Computed values

| Crystal | Space group | Method | Remark | Magnetic moment [μB per atom] | lab value |
|---|---|---|---|---|---|
| [BO2(OH)](HNO3)15(XeF2)16 | Cm | r2SCAN+D4 | - | 0.00 | - |
| triclinic Ca₅Ge₃O₁₁ | P1̄ | r2SCAN meta-GGA | - | 0.00 | - |
| orthorhombic LuSc₂ | Cmcm | r2SCAN+rVV10 | - | 0.65 | - |
| Ca2CoMoO6 | C2/m | r2SCAN+U | - | 0.00 | - |
| orthorhombic Y₂ZnAl₃ | Fmmm | r2SCAN meta-GGA | - | 0.00 | - |
| tetragonal TbNi₂GeP | I4mm | r2SCAN meta-GGA | 4f moments left out | 0.00 | - |
| orthorhombic Zr₃RhS | Cmcm | r2SCAN meta-GGA | - | 0.00 | - |
| triclinic LuIn₁₇Al₆O₃₆ | P1 | r2SCAN meta-GGA | - | 0.00 | - |
| tetragonal MgIn₂GeN₄ | I4̄2m | r2SCAN meta-GGA | - | 0.00 | - |
| pseudowollastonite-type barium germanate | - | r2SCAN meta-GGA | - | 0.00 | - |
| orthorhombic CsZnPO₄ (caesium zinc phosphate) | Pna2₁ | r2SCAN+rVV10 | - | 0.00 | - |
| tetragonal NiAgIn₄ | P4/mmm | r2SCAN meta-GGA | - | 0.00 | - |
| tetragonal Fe₂Ni₃ | I4/mmm | r2SCAN meta-GGA | - | 1.55 | Fe0.4Ni0.6 (alloy, Fm-3m): saturation moment per atom 1.5 μB (magnetisation) |
| spinel Mn ferrite | - | HSE06 hybrid DFT | - | 0.71 | saturation moment per atom 0.714 μB (extrapolated to 0 K) |
| Nb3SeS3 | P21/m | r2SCAN meta-GGA | - | 0.00 | - |
| Cr4ZnGaC2 | P-6m2 | r2SCAN meta-GGA | the magnetic order is undecided | 0.06 | - |
| tetragonal LaAg₅F₈ | I4̄m2 | HSEsol | - | 0.00 | - |
| SrSiN2 | Cmce | r2SCAN meta-GGA | - | 0.00 | - |
| orthorhombic Pd₃Bi₂P | Cmc2₁ | r2SCAN meta-GGA | - | 0.00 | - |
| rhombohedral Pb₆InTe₈ | R3̄ | r2SCAN+rVV10 | - | 0.00 | - |
| monoclinic Bi₂AsS₂ | C2/m | vdW-DF3-opt2 | - | 0.00 | - |
| tetragonal Ag₈Ta₃Nb₄SbO₂₄ | I4/mmm | HSE06 hybrid DFT | - | 0.00 | - |
| orthorhombic Rb₂CuVS₄ | Fddd | r2SCAN meta-GGA | - | 0.00 | - |
| rhombohedral Bi₇Cd₁₆ScSb₈O₄₈ | R3 | r2SCANh | - | 0.00 | - |